Calculated properties

manganese(II) orthosilicate (No. 62) by optB86b-vdW → isotropic shear modulus 44.0 GPa, isotropic Young's modulus 118 GPa, isotropic Poisson's ratio 0.340, elastic constant C11 150 GPa, elastic constant C12 89.5 GPa, elastic constant C13 83.3 GPa [observed: shear modulus 54.6 GPa (olivine, single crystal, 298 K, Hill average of single-crystal constants, resonance), Poisson's ratio 0.315 (300 K, isotropic, derived from measured elastic moduli)]
CuHgO6Se2 (No. 14) by r2SCANh → volume 14.7 Å³ per atom [observed: volume 14.51 Å³/atom (293 K, diffraction)]
gadolinium orthoferrite (No. 62) by r2SCAN+rVV10 → elastic constant C33 299 GPa, elastic constant C44 92.0 GPa, elastic constant C66 116 GPa
AlTi4N3 (P63/mmc) by hybrid DFT (HSE06) → bulk modulus 223 GPa [observed: bulk modulus 185 GPa (sound velocities)]
rocksalt vanadium monoxide by HSE06+D3 → spin moment of V 2.11 μB
orthorhombic lanthanum gallate by vdW-DF3-opt2 → isotropic shear modulus 80.7 GPa, isotropic Young's modulus 208 GPa, isotropic Poisson's ratio 0.285, elastic constant C11 241 GPa, elastic constant C12 95.8 GPa, elastic constant C13 104 GPa
A15 Mo3Ga (Pm-3n) by vdW-DF2 → lattice constant a 5.074 Å [observed: a = 4.943 Å (β-W type)]
boron subphosphide (No. 166) by DFT (r2SCAN) → calculated least direct gap 2.74 eV
TlGaTe2 (I4/mcm) by DFT (PBE) → formation energy -0.37 eV per atom
rhombohedral chromium(III) bromide by vdW-DF3-opt2 → spin moment of Cr 2.78 μB [observed: ordered moment 2.74 μB (rhombohedral layered, for Cr, 6 K, neutron powder diffraction)]
rhenium tetraboride (No. 194) by revPBE+D3 → lattice constant a 2.896 Å, lattice constant c 10.762 Å [observed: a = 2.93, c = 10.815 Å (hexagonal, puckered boron layers linked by B2 dumbbells, 300 K, synchrotron powder XRD)]
yttrium nickel borocarbide (No. 139) by vdW-DF2 → lattice constant a 3.618 Å, lattice constant c 10.567 Å [observed: a = 3.526 Å (298 K)]